Simulation summary

We ran HSE06 on tetragonal PbMgCs<sub>2</sub>Te<sub>4</sub> (I-42m, tetragonal) (remark: without LO-TO splitting) and found that its highest optical phonon frequency at Γ is 238 1/cm.
We ran r2SCAN on rhombohedral ordered Ga<sub>0.5</sub>Al<sub>0.5</sub>BN<sub>2</sub> (R3m, rhombohedral) ((0001) biaxial strain, ε = -0.5%) (remark: without LO-TO splitting) and found that its highest optical phonon frequency at Γ is 1165 1/cm.
When rhombohedral ordered Mg<sub>0.2</sub>Cd<sub>0.2</sub>Hg<sub>0.6</sub>S (R3m, rhombohedral) is calculated with SevenNet-l3i5+D3(BJ) (machine-learned potential) (remark: without LO-TO splitting), the highest optical phonon frequency at Γ is 350 1/cm.
We ran r2SCAN on tetragonal ordered In<sub>0.8</sub>Al<sub>0.2</sub>P (I-4, tetragonal) (remark: without LO-TO splitting) and found that its highest optical phonon frequency at Γ is 410 1/cm.
When hexagonal Al<sub>3</sub>AuZr<sub>3</sub>Si<sub>2</sub> (P-62m, hexagonal) is calculated with PBEsol (remark: without LO-TO splitting), the highest optical phonon frequency at Γ is 355 1/cm.
We ran HSE06 on orthorhombic WSi<sub>2</sub> (tungsten disilicide) (Fddd, orthorhombic) (remark: without LO-TO splitting) and found that its highest optical phonon frequency at Γ is 420 1/cm. In experiments on WSi2 (I4/mmm), the highest zone-centre phonon is 450 cm⁻¹ (film, Raman scattering).
We ran PBEsol on Cd5Hg3S8 (P3m1) (-2% biaxial strain in the (0001) plane) (remark: without LO-TO splitting) and found that its highest optical phonon frequency at Γ is 302 1/cm.
We ran PBEsol on tetragonal ZnFr<sub>2</sub>H<sub>4</sub> (I4/mmm, tetragonal) (remark: without LO-TO splitting) and found that its highest optical phonon frequency at Γ is 1291 1/cm.
When rocksalt tantalum carbide (Fm-3m, cubic) (-1.5% biaxial strain in (110), no Poisson relaxation) is calculated with AM05 (remark: without LO-TO splitting), the highest optical phonon frequency at Γ is 620 1/cm.
When cubic InCoTi<sub>2</sub> (F-43m, cubic) is calculated with r2SCAN (remark: doubtful; without LO-TO splitting), the highest optical phonon frequency at Γ is 263 1/cm.
When Cu3Si2 (R-3m) (+2.25% shear strain between [0001] and [1-100]) is calculated with r2SCAN (remark: without LO-TO splitting), the highest optical phonon frequency at Γ is 343 1/cm.
When tetragonal AlTi<sub>2</sub>ZrB (P4/mmm, tetragonal) is calculated with HSE06 (remark: without LO-TO splitting), the highest optical phonon frequency at Γ is 703 1/cm.
When monoclinic Zn<sub>4</sub>Cd<sub>2</sub>S<sub>2</sub>TeSe<sub>3</sub> (C2, monoclinic) (fixed Mg<sub>2</sub>Zn<sub>4</sub>S<sub>2</sub>TeSe<sub>3</sub> cell) is calculated with r2SCAN (remark: without LO-TO splitting), the highest optical phonon frequency at Γ is 303 1/cm.
We ran PET-MAD-S 1.6 (machine-learned potential) on orthorhombic CdBe<sub>2</sub>Se<sub>2</sub>Te (Cmc2<sub>1</sub>, orthorhombic) (remark: without LO-TO splitting) and found that its highest optical phonon frequency at Γ is 509 1/cm.
We ran PBEsol on trigonal MoTaSi<sub>2</sub>C<sub>4</sub> (P3m1, trigonal) (P = 4 GPa) (remark: without LO-TO splitting) and found that its highest optical phonon frequency at Γ is 780 1/cm.
When Cu4Hg2SiGeS8 (Pm) (+1% uniaxial strain along [100]) is calculated with HSE06 (remark: without LO-TO splitting), the highest optical phonon frequency at Γ is 514 1/cm.
When hexagonal Sn<sub>5</sub>C (P-6m2, hexagonal) is calculated with PBEsol (remark: without LO-TO splitting), the highest optical phonon frequency at Γ is 512 1/cm.
We ran PBEsol on monoclinic Ga<sub>2</sub>InBSb<sub>3</sub>P (Cm, monoclinic) ((010) biaxial strain, ε = +2%) (remark: without LO-TO splitting) and found that its highest optical phonon frequency at Γ is 567 1/cm.
We ran HSE06 on cubic IrGe (P2<sub>1</sub>3, cubic) (remark: without LO-TO splitting) and found that its highest optical phonon frequency at Γ is 228 1/cm.
When orthorhombic AgRhWV (Pmmm, orthorhombic) is calculated with HSE12 (remark: without LO-TO splitting), the highest optical phonon frequency at Γ is 252 1/cm.
When NaYOsH6 (F-43m) is calculated with PBEsol+D3(BJ) (remark: without LO-TO splitting), the highest optical phonon frequency at Γ is 1967 1/cm.
We ran LDA on trigonal CdPb<sub>2</sub>I<sub>6</sub> (P-31m, trigonal) (-2.25% biaxial strain in (0001), no Poisson relaxation) (remark: without LO-TO splitting) and found that its highest optical phonon frequency at Γ is 134 1/cm.
When tetragonal Ti<sub>2</sub>CuAs<sub>3</sub> (P-4m2, tetragonal) is calculated with r2SCAN (remark: without LO-TO splitting), the highest optical phonon frequency at Γ is 288 1/cm.
We ran PET-MAD-S 1.6+D3(BJ) (machine-learned potential) on orthorhombic ScNaH<sub>4</sub> (Cmcm, orthorhombic) (remark: doubtful: it relaxed to a cell whose proportions differ from the given one's by over 8%; without LO-TO splitting) and found that its highest optical phonon frequency at Γ is 1562 1/cm.